First-principles data

At the DD-RSH-CAM level, orthorhombic ordered YSc0.5In0.5N2 in Cmmm, #65 (at 4 GPa) shows a calculated direct band gap of 2.063 eV.
According to hybrid DFT (HSE06), hexagonal SrPtO3 in P6_3mc, #186 (in the SrNiO3 lattice) has a lowest ω_opt(Γ) (< 0 if imaginary) of -68.90 1/cm.
According to hybrid DFT (HSE06), ZnSe in P63mc has a calculated direct band gap of 2.450 eV. In experiments on ZnSe (F-43m), the band gap is 2.82 eV.
According to hybrid DFT (HSE06), monoclinic Sc2MnRu2Sn in C2/m, #12 has a density of states N(E) averaged over approximately EF ± 0.4 eV of 0.223 states/eV per atom, a spin polarization near the Fermi level of 15.45 %, a highest spin magnetic moment among all atomic sites of 4.171 μB and a ΔE_mix vs. P-3m1 Sc2Ru3Sn and P-3m1 Sc2Mn3Sn of -49.68 meV/atom.
At the r²SCAN+rVV10 level, tetragonal Sr2MnSnO6 in I4/m, #87 shows a highest spin magnetic moment among all atomic sites of 2.612 μB.
According to hybrid DFT (HSE06), monoclinic Cd3In2GaBi3S3 in Cm, #8 (in the Cd3In2GaSb3S3 lattice) has a calculated Eg of 0.00 eV.
According to DFT-PBEsol, monoclinic Ba2V3O9 in P2_1, #4 ((001) in-plane biaxial strain of +0.5%) has a net magnetic moment μ of 0.07 μ_B/atom.
At the DFT (r2SCAN) level, In2AlGaSe6 in P1 (remark: without LO-TO splitting) shows a top zone-centre optical mode of 392 1/cm.
According to DFT-PBEsol, cubic ordered Zr0.5Ti0.5Fe2 in F-43m, #216 (remark: doubtful) has a density of states N(E) averaged over approximately EF ± 0.2 eV of 1.081 states/eV per atom, a spin polarization near the Fermi level of -13.54 %, a GH of 74.95 GPa, a Young's modulus (Voigt–Reuss–Hill average) of 196.4 GPa, a C11 of 246.9 GPa and a C12 of 135.4 GPa.
At the DFT (r2SCAN) level, cubic NiCo3 in Pm-3m, #221 (in the MoCo3 lattice) shows a density of states N(E) averaged over approximately EF ± 0.2 eV of 0.708 states/eV per atom, a Fermi-surface average of vF of 4.024 10⁵ m/s, a spin polarization near the Fermi level of -67.24 % and a highest spin magnetic moment among all atomic sites of 2.002 μB.
According to DFT (r2SCAN), tetragonal Li2CsI3 in P-4m2, #115 (at 4 GPa) has a lowest ω_opt(Γ) (< 0 if imaginary) of 37.12 1/cm, a direction-averaged optical dielectric constant of 3.450, an orientationally averaged refractive index in the long-wavelength limit of 1.857 and a birefringence (ne − no) of 0.001.
At the rVV10 level, orthorhombic Li2MgBr4 in Cmmm, #65 shows a V/N of 23.5 A^3/atom.
According to DFT (r2SCAN), ZrMo2N in P4/nmm (on the lattice of ZrNb2N) (remark: without LO-TO splitting) has a top zone-centre optical mode of 477 1/cm.
At the DFT (r2SCAN) level, tetragonal ordered Mg0.75Zn0.25O in P4/mmm, #123 (uniaxially strained by -1.5% along [100]) shows a c of 8.473 Å, a mass per unit volume of 4.515 g/cm^3, a mean nearest-neighbour distance of 2.094 Å, a min. O–1NN distance of 2.091 Å, a distance from O to its farthest first-shell neighbor of 2.146 Å and a mean strain normal to the load axis of 0.326 %.
At the SCAN level, MgLaCuZn in F-43m shows a calculated Eg of 0.00 eV.
According to DFT (r2SCAN), tetragonal ordered Sn0.5Ge0.5Se0.5Te0.5 in P4mm, #99 has a ΔEf of -0.20 eV per atom.